Calculated properties

We ran HSEsol on ordered AgIn0.5Ga0.5Te2 [I-4] and found that its volume is 31.2 Å³/atom.
We ran r2SCAN meta-GGA on AgGe3Te4 [Pm] and found that its volume is 26.5 Å³/atom.
When CdZnGe2P4 [I-4] is calculated with r²SCAN+rVV10, the volume is 20.9 Å³/atom.
We ran r2SCAN meta-GGA on the calcium thulium telluride CaTm2Te4 [P2/m] and found that its volume is 34.0 Å³/atom.
When ordered Sr0.8Ca0.2O [I4/m] is calculated with PBE0, the volume is 16.5 Å³/atom.
When Ti4Zn2O [C2/m] is calculated with r2SCAN meta-GGA, the volume is 14.2 Å³/atom.
We ran rev-vdW-DF2 on the magnesium aluminum selenide Mg2Al2Se5 [P-3m1] and found that its volume is 23.4 Å³/atom.
We ran r2SCAN meta-GGA on the iron antimonide FeSb3 [Im-3] and found that its volume is 24.3 Å³/atom.
When ordered TlTe0.5S1.5 [Pnma] is calculated with r2SCAN meta-GGA, the volume is 28.8 Å³/atom. As measured, it has a volume of 27.41 Å³/atom (293 K, diffraction).
We ran HSE06 hybrid DFT on Ca5Sb2Te2 [Cmce] and found that its volume is 31.6 Å³/atom.
We ran r2SCAN meta-GGA on Cu2HgSiSe4 [Pmn21] and found that its volume is 22.5 Å³/atom.
We ran r2SCAN meta-GGA on Co3Sn2S2 [R-3m] and found that its volume is 15.4 Å³/atom. Experimentally, it has a volume of 15.54 Å³/atom (diffraction).
We ran r2SCAN meta-GGA on Mn2Fe3In3 intermetallic [Immm] and found that its volume is 16.2 Å³/atom.
We ran HSE06+D3 on As2Te3 [Pnma] and found that its volume is 27.1 Å³/atom. When As2Te3 (C2/m) is measured, the volume is 28.25 Å³/atom (diffraction).
We ran r2SCAN meta-GGA on the lanthanum manganese titanium oxide La2MnTiO6 [P2_1/c] and found that its volume is 12.7 Å³/atom.
We ran HSE06 hybrid DFT on Ho2C2Te [C2/c] and found that its volume is 19.6 Å³/atom.